| Crystal | Symmetry | Case | measured | Functional | Remark | Result |
|---|---|---|---|---|---|---|
| LiAg2IrF6 | R-3 | - | - | r2SCAN with spin-orbit coupling | - | energy separation between the valence-band maximum and the split-off band in r2SCAN 0.701 eV; spin splitting at the top of the valence band with the r2SCAN meta-GGA 0.000 meV; valence-band-edge Rashba constant calculated with r²SCAN 0.00 eV Å; conduction-band-edge spin splitting calculated with r²SCAN 0.000 meV; Rashba coupling strength αR at the bottom of the conduction band in r2SCAN 0.00 eV Å |
| B₉Y | P3̄m1, no. 164 | without spin polarization | - | r2SCAN | - | enthalpy of formation -0.2 eV per atom |
| Ba₃Er₄O₉ | R3, no. 146 | - | volume 16.76 Å³/atom (diffraction) | r2SCAN | - | average volume per atom 17 Å3/atom |
| F₆K₂Th | P6̄2m, no. 189 | - | - | PBE0 | - | average volume per atom 16 Å3/atom |
| CsCuLa₂Se₄ | Cmcm, no. 63 | gap: HSE06 | - | the Bethe-Salpeter equation (on r2SCAN's bands) | - | Eb^BSE (lowest singlet exciton) 0.230 eV; singlet–triplet energy gap ΔEST 11.1 meV |
| α-F₄PbSn | - | - | density 6.57 g/cm³ (tetragonal, X-ray density) | optB86b-vdW | - | density ρ 6.86 g/cm³; energy relative to the most stable decomposition products 2 meV atom⁻¹ |
| ReScZn | Cmcm, no. 63 | - | - | r2SCAN | - | magnetization M 0.0 μB/atom |
| KNaNbO₅Sm | P4/nmm, no. 129 | - | - | HSE06 | 4f levels left out | calculated energy band gap 5.0 eV |
| HfNaO₄Sc | Cmc2₁, no. 36 | - | - | r2SCAN | - | magnetization M 0.0 μB/atom |
| Sc3Co5Sb3 | Imm2 | - | - | PBE | - | average volume per atom 16 Å3/atom |
| O₂W | P4₂/mnm, no. 136 | - | - | r2SCAN+U | - | current spin polarization P (maximized over direction) 0.0 %; largest altermagnetic splitting between spin-up and spin-down bands 0.00 eV; average altermagnetic spin splitting 0.000 eV; energy gain of the most stable altermagnetic configuration over the lowest non-altermagnetic one -164.0 meV per magnetic atom |
| CuF₆NaV | P4₂nm, no. 102 | - | - | r2SCAN | - | enthalpy of formation -2.7 eV per atom |